Calculated properties

| compound | space group | system | method | remark | result | experiment |
|---|---|---|---|---|---|---|
| tetragonal YOCl | P4/nmm, No. 129 | - | SCAN | doubtful: it includes the strain energy of another functional's geometry | formation energy -3.48 eV/atom | formation enthalpy = -1005 kJ/mol (powder, 298 K, solution calorimetry in 4 N HCl) |
| beta-MoTe2 | - | - | r²SCAN+D3(BJ) | - | DOS near E_F (about ±0.4 eV) 0.300 states/eV per atom | - |
| trigonal TiS2 | P-3m1, No. 164 | two-dimensional structure, 5 monolayers | PBE+D3(BJ) | - | cleavage energy E_cl 0.57 J m⁻² | - |
| HfSTe | P3m1 | - | PBE+D3(BJ) | - | cell length a 3.735 angstrom; unit-cell edge length c 6.242 angstrom; density 7.448 g cm⁻³; mean nearest-neighbour (NN) spacing 2.647 angstrom; average spacing between adjacent layers 6.242 angstrom | - |
| cubic CsO4Cl | - | (110) slab, 8.6 Å slab | PBE+D3(BJ) | doubtful: the cell's symmetry or starting geometry may have kept it from a lower structure | electron affinity (EA) 1.66 eV | - |
| trigonal AuInTe2 | P3m1, No. 156 | (11-20) slab, 9.1 Å slab | GGA-PBEsol | - | mean nearest-neighbour (NN) spacing 2.727 angstrom; geometric slab thickness excluding atomic radii 7.931 angstrom; shortest interatomic distance 2.636 angstrom | - |
| Nb2CS2 | - | N_C center in a sheet, dopant: N, 14.3% | GGA-PBEsol | - | work function Φ 5.59 eV | - |
| GaAl3O6 | R3 | - | MACE-MPA-0 (machine-learned potential) | - | average volume per atom 9.0 A^3/atom | - |
| rhombohedral ordered Hg0.2Zn0.8S0.6Te0.4 | R3m, No. 160 | - | GGA-PBEsol | doubtful: the k-mesh, or the interpolation on it, may be too coarse | average volume per atom 23.9 A^3/atom | - |
| orthorhombic ordered W0.5Mo0.5 | Cmmm, No. 65 | (100) slab, 9.4 Å slab | optB86b-vdW | doubtful: it includes the strain energy of another functional's geometry | E_surf 4.01 J m⁻² | - |
| orthorhombic VWN2 | Pmm2, No. 25 | Sn_W center, dopant: Sn, 25% | r²SCAN | - | cell length a 2.804 angstrom; lattice constant b 2.842 angstrom; unit-cell edge length c 4.890 angstrom; mean dopant–neighbour distance over the 6 closest atoms 2.268 angstrom; volume change per atom 3.267 % | - |
| rock-salt PbTe | - | (001) slab, 6.6 Å slab | HSE06@PBE | - | calculated minimum direct band gap 1.684 eV | bulk PbTe (rocksalt, Fm-3m): smallest direct gap = 0.32 eV (300 K, direct) |
| rhombohedral MnGaAlSe4 | R3m, No. 160 | - | PBE+D3(BJ) | - | DOS near E_F (about ±0.2 eV) 0.241 states/eV per atom; electron spin polarization in an energy window around E_F 19.30 %; largest local magnetic moment (spin contribution) 4.022 μ_B | - |
| 1T-TiSe2 | P-3m1, No. 164 | two-dimensional structure, 1-layer-thick film | PET-MAD-S 1.6 (machine-learned potential) | doubtful: it includes the strain energy of another functional's geometry | formation energy -1.27 eV/atom | - |
| AgCu3Ni2Sn2 | Pm | neutral Sn-on-Ni antisite (site 2 of 2), 32-atom cell | GGA-PBEsol | - | DOS near E_F (about ±0.4 eV) 0.374 states/eV per atom | - |
| monoclinic BiSbTe3 | C2/m, No. 12 | two-dimensional structure, 1-layer-thick film | vdW-DF-cx | - | electron affinity (EA) 4.38 eV | - |
| SnF2 | Fm-3m | (111) surface, 13.4 Å film | GGA-PBEsol | - | valence band maximum below the vacuum level 5.53 eV | - |
| trigonal In2GaAs3 | P3m1, No. 156 | (11-20) slab, 10.7 Å slab | GGA-PBE | - | E_surf 0.45 J m⁻² | - |
| rhombohedral ordered Mg0.5Hg0.5Se0.5Te0.5 | R3m, No. 160 | (11-20) slab, 6.7 Å slab | HSE06@PBE | - | electron affinity (EA) 3.63 eV | - |
| orthorhombic FeCoP | Pnma, No. 62 | (001) slab, 12.9 Å slab | GGA-PBEsol | - | DOS near E_F (about ±0.2 eV) 0.676 states/eV per atom; electron spin polarization in an energy window around E_F -33.69 %; largest local magnetic moment (spin contribution) 1.999 μ_B | - |
| monoclinic ordered TiGe0.5Si1.5 | C2, No. 5 | neutral Vac_Ti center (next to 3 Ge and 7 Si), relative to the pure elements, supercell of 36 atoms | GGA-PBE | - | formation enthalpy 3.59 eV | - |
| cubic ordered Sc0.75Al0.25N | Pm-3m, No. 221 | - | DFT-LDA | - | average volume per atom 10.3 A^3/atom | - |
| monoclinic ordered ZnS0.2Se0.4Te0.4 | Cm, No. 8 | - | GGA-PBE | - | formation energy -0.60 eV/atom | - |
| SbNbS4 | P3m1 | Ti substituting for Nb, 1 in 4 | PBE+D3(BJ) | - | substitution energy -0.85 eV | - |